crystal, space group, system, theory, mean atomic volume [Å3/atom], experiment
TiAuZnAl, F-43m, -, r²SCAN, 15.8, -
B₃N₂Sb, "P4̄m2, #115", -, r²SCAN, 9.6, -
IrNiSn₄ intermetallic, "P4/mmm, #123", -, PBEsol, 20.5, -
BaCaPbBi intermetallic, "Pmmm, #47", -, r²SCAN, 34.8, -
anatase-type SnO₂, "I4₁/amd, #141", -, PBEsol, 13.8, SnO2 (P42/mnm): volume = 11.97 Å³/atom (diffraction)
Ba₃PtO₄ (barium platinum oxide), "I4/mmm, #139", (001)-plane biaxial strain: -1%, LDA, 17.0, -
Sc₂In₃AlN₆ (scandium indium aluminum nitride), "C2/m, #12", -, r²SCAN, 11.5, -
Ba₂LuPO₆, "Fm3̄m, #225", (001)-plane biaxial strain: +0.8%, HSE06, 12.7, -
Ta₃Nb₂W intermetallic, "Cmmm, #65", -, r2SCAN-L, 17.8, -
Cd₃Zn₃S₄Se₂, "P3m1, #156", -, PET-MAD-S 1.6 (machine-learned potential), 23.5, -
Ta3Co2Cu, P-3m1, -, r²SCAN, 14.2, -
Zn₆SSe₄Te, "P3m1, #156", -, r²SCAN, 23.2, -
NaTaSe₂ (sodium tantalum selenide), "P6̄m2, #187", -, PBEsol, 20.0, -
GaB₂P₃, "P3m1, #156", -, LDA, 13.9, -
Lu₂PbI₂ (lutetium lead iodide), "R3̄m, #166", (0001)-plane biaxial strain: -1.5%, HSE06+D3(BJ), 31.7, -
BaPdO₃ (barium palladium oxide), "P6₃mc, #186", uniaxial strain ε = -1.2% along [112̄0], BLYP, 16.3, -
ScIrSi, P-62m, -, PBEsol, 15.4, -
ScInAl₂N₄ (scandium indium aluminum nitride), "P4̄m2, #115", P = 10 GPa, PET-OMat-S+D3(BJ) (machine-learned potential), 11.9, -
Ti6PtTe2, P-62m, -, PBEsol, 17.6, -
Si₃Ge₂Sn, "I4̄m2, #119", uniaxial strain ε = -2.4% along [001], OFR2, 22.6, -
MoS3, Imma, +1% biaxial strain in the (001) plane, GFN1-xTB (tight binding), 19.5, -
LiScIrP, F-43m, -, PBEsol, 13.7, -
In2GaAl3As4Sb2, Cm, -, r²SCAN, 26.7, -
CaYAgIn intermetallic, "F4̄3m, #216", -, OFR2, 25.0, -